DFT results

LaIrZn intermetallic in P-6m2, No. 187 was studied in r2SCAN meta-GGA, where its V/N equals 22.0 Å^3/atom. Within TPSS, Ta$_{2}$NbRe intermetallic in Fm-3m, No. 225 is found to have a V/N of 16.9 Å^3/atom. Within DFT-LDA, Ti3RePt2 in P4/mmm is found to have a V/N of 14.8 Å^3/atom. the hafnium vanadium silicide Hf$_{3}$VSi$_{2}$ in Cmmm, No. 65 was studied in HSE06 hybrid DFT, where its V/N equals 17.2 Å^3/atom. the cadmium mercury zinc sulfide CdHg$_{3}$ZnS$_{5}$ in R3m, No. 160 (at 0.5 GPa) was studied in r2SCAN50, where its V/N equals 23.8 Å^3/atom. NiAs-type MgSe in P63/mmc (-0.75% biaxial strain in the (0001) plane) was studied in DFT (PBEsol), where its V/N equals 20.0 Å^3/atom. Within PET-OMat-S (machine-learned potential), Al$_{2}$GaAs$_{2}$Sb in I-4m2, No. 119 (at 6 GPa) is found to have a V/N of 23.7 Å^3/atom. RuAsSe in P2$_{1}$/c, No. 14 was studied in PET-MAD-S 1.6 (machine-learned potential), where its V/N equals 17.7 Å^3/atom. ScRhZn$_{4}$ intermetallic in F-43m, No. 216 (+1.2% uniaxial strain along [001]) was studied in BLYP, where its V/N equals 15.3 Å^3/atom. As measured, GaN (P63mc) has a volume of 11.52 Å³/atom (diffraction). Within DFT (PBEsol), zinc-blende GaN in F-43m, No. 216 is found to have a V/N of 11.4 Å^3/atom. Cd2HgZnS4 in P3m1 was studied in HISS, where its V/N equals 23.7 Å^3/atom. Mg$_{2}$Pd$_{2}$Al intermetallic in Immm, No. 71 was studied in r2SCAN meta-GGA, where its V/N equals 17.3 Å^3/atom.